Calculated properties

monoclinic Ce₅C₆Br₃ in C2/m, no. 12 was studied in DFT (r2SCAN) (remark: One structure of this formula that might lie lower, Ce5C6Br3 (from the Materials Project, a second form in space group C2/m, with 28 atoms in its primitive cell), went uncalculated, so the energy above the hull may be too low), where its E above hull equals 25 meV atom⁻¹.